With r2SCAN meta-GGA, we obtain for monoclinic HgCd2BeMg2S6 in Pm a mean distance from the S site to its first shell of neighbours of 2.444 Å.
Calculations on tetragonal ZnCu2Fe in P4/mmm with DFT (PBEsol) (remark: doubtful: a reported test of magnetic order or of stability may not show what is said of it) yield a magnetic moment of 0.63 μB/atom.
With r²SCAN+D3(BJ), we obtain for rhombohedral ordered In0.6Al0.4P in R-3m (remark: doubtful: it includes the strain energy of another functional's geometry) a formation energy of -0.20 eV/atom.
With DFT-LDA, we obtain for monoclinic AlIn4N2As3 in Cm a volume of 21.2 Å³/atom.
Calculations on tetragonal TiMgN2 in I4_1/amd with r2SCAN meta-GGA yield an onset of strong absorption (10 per μm) of 1.985 eV, a reflectance at 589 nm of 41.79 %, a refractive index at 589 nm of 4.516, an extinction coefficient at 589 nm of 0.780, a refractive index at 193 nm of 1.907 and an extinction coefficient at 193 nm of 1.551.
Calculations on D019 InTi3 (-0.5% biaxial strain in the (0001) plane) with SOGGA11 yield a density of states within about 0.2 eV of the Fermi level of 1.060 states/eV per atom, an energy relative to the unstrained cell of 0.970 meV/atom and a mean in-plane stress, positive in tension of -1.001 GPa.
With PBEsol+SOC, we obtain for rhombohedral Fe3Se3S in R-3m a magnetic moment of 0.96 μB/atom.
With WC, we obtain for rhombohedral ZnHg2SnTe4 in R3m a calculated band gap of 0.21 eV.
With r2SCAN meta-GGA, we obtain for Cu4Zn5 in I4/mmm (+2% biaxial strain in the (001) plane, other dimensions held) (remark: doubtful) an energy relative to the unstrained cell of 7.800 meV/atom.
Calculations on Sr2LaMn2O7 in I4mm (spins ferromagnetic) with rSCAN yield a magnetic moment of 0.58 μB/atom.
With PET-OMat-S (machine-learned potential), we obtain for orthorhombic Al5Ni6Ge in Cmmm a bulk modulus of 157 GPa.
Calculations on monoclinic Ni2Ti2SiGe in P2_1/m (at 8 GPa) with DFT-LDA (remark: doubtful: the average over energy may be far from the value at the Fermi level itself, and can even change the other way) yield a density of states within about 0.4 eV of the Fermi level of 0.523 states/eV per atom.
Calculations on Ge3Sn2S2Te3 in R3m with MVS yield a calculated band gap of 0.18 eV.
With WC, we obtain for cubic GaCo3C in Pm-3m (remark: doubtful: the average over energy may be far from the value at the Fermi level itself, and can even change the other way) a density of states within about 0.2 eV of the Fermi level of 0.559 states/eV per atom.
With SevenNet-l3i5 (machine-learned potential), we obtain for monoclinic Al2Au2GeO6 in C2/m a shear modulus (Hill average) of 53.40 GPa, a Young's modulus (Hill average) of 141.6 GPa, a Poisson's ratio (Hill average) of 0.326, a longitudinal speed of sound in a polycrystal of 5.261 km/s, a transverse speed of sound in a polycrystal of 2.673 km/s and an elastic Debye temperature of 384.8 K.
With DFT (PBEsol), we obtain for orthorhombic Al2CoSO8 in Cmmm (-1.6% biaxial strain in the (001) plane) a magnetic moment of 0.08 μB/atom.
Calculations on tetragonal HfGeO4 in I-4m2 with r2SCAN meta-GGA yield a volume of 12.2 Å³/atom. Experiment gives HfGeO4 (I41/a) a volume of 10.34 Å³/atom (diffraction).
Calculations on orthorhombic Mo3Ta in Immm (-1% uniaxial strain along [001]) with EAM (force field) yield an energy relative to the unstrained cell of 1.406 meV/atom and a uniaxial stress, positive in tension of -2.787 GPa.
Calculations on Nb2RuPd3Si4 in P-4m2 (at 15 GPa) with r2SCAN meta-GGA yield a density of states within about 0.2 eV of the Fermi level of 0.470 states/eV per atom.
With HSE06 hybrid DFT, we obtain for monoclinic SnSr2H8 in C2/m (-1% biaxial strain in the (001) plane) a calculated smallest direct gap of 3.615 eV, an energy relative to the unstrained cell of 0.712 meV/atom and a mean in-plane stress, positive in tension of -0.636 GPa.
With HSE06 hybrid DFT, we obtain for orthorhombic NiTaSi3 in Cmmm a volume of 14.0 Å³/atom.
With r2SCAN meta-GGA, we obtain for cubic CuLaO3 (at 4 GPa) a lattice constant a of 3.815 Å, a density of 7.488 g/cm³, a mean distance to the nearest neighbour of 2.066 Å, a shortest distance from Cu to its first shell of neighbours of 1.908 Å, a longest distance from Cu to its first shell of neighbours of 1.908 Å and a change in volume of -1.965 %.
With DFT (PBEsol), we obtain for cubic In3MgRh in Pm-3m a lowest optical phonon at the zone centre (negative if imaginary) of 34.20 cm⁻¹.
With r²SCAN+D3(BJ), we obtain for rhombohedral In2BaO4 in R-3m (+1.8% shear strain between [1-100] and [11-20]) (remark: doubtful) a hole mass (harmonic mean over directions) of 2.668 m_e.
With DFT (PBEsol), we obtain for orthorhombic Cu2Rb2STe in Amm2 a formation energy of -0.61 eV/atom.
With SOGGA, we obtain for rhombohedral InHgPSe in R3m a volume of 26.6 Å³/atom.
Calculations on monoclinic Zn4Au2Sc3 in C2/m with r²SCAN-L yield a density of states within about 0.2 eV of the Fermi level of 0.551 states/eV per atom.
Calculations on orthorhombic PdPt2Fe in Pmmm with DFT (PBEsol) yield a calculated band gap of 0.00 eV.
Calculations on PdZn2 in C2/m with r2SCAN meta-GGA yield a density of 9.358 g/cm³, a mean distance to the nearest neighbour of 2.632 Å, a lattice constant a of 8.466 Å, a lattice constant b of 3.931 Å, a lattice constant c of 5.293 Å and a β of the conventional cell of 107.1 °.
Calculations on La3TaS7 in Cmcm with r2SCAN meta-GGA yield a calculated band gap of 1.48 eV.
Calculations on Ni3S in C2/m with r2SCAN meta-GGA yield a formation energy of -0.17 eV/atom.
Calculations on rhombohedral Zr2LaNaO6 in R3 with N12 (remark: doubtful: it includes the strain energy of another functional's geometry) yield a formation energy of -3.16 eV/atom.